Computed values

At the HSE06 hybrid DFT level, SnGeS3 in P21/c, No. 14 (geometry from r2SCAN plus rVV10 nonlocal correlation) shows a calculated energy band gap of 2.18 eV. In the lab, SnGeS3 (P21/c) shows a band gap of 2.23 eV.
At the revPBE level, YNiSb in F-43m shows a calculated energy band gap of 0.30 eV.
At the r²SCAN0 level, W2BiSmO9 in Pnma, No. 62 (r²SCAN-relaxed geometry) (remark: 4f levels left out) shows a calculated energy band gap of 5.40 eV.
According to PBE0, diamond-cubic Ge in Fd-3m has a calculated energy band gap of 1.30 eV.
At the r²SCANh level, skutterudite RhSb3 shows a calculated energy band gap of 0.28 eV.
According to optB88-vdW, karelianite (V2O3) has a calculated energy band gap of 0.00 eV. In experiments on V2O3 (monoclinic, antiferromagnetic insulator, C2/c), the band gap is 0.75 eV (single crystal, optical conductivity).
At the G0W0@PBE level, monoclinic GaTe in C2/m, No. 12 (geometry from r2SCAN plus rVV10 nonlocal correlation) shows a calculated energy band gap of 1.68 eV. When GaTe (C2/m) is measured, the band gap is 1.8 eV (layered, 0 K).
According to HSEsol, macedonite (TiPbO3) has a calculated energy band gap of 2.92 eV.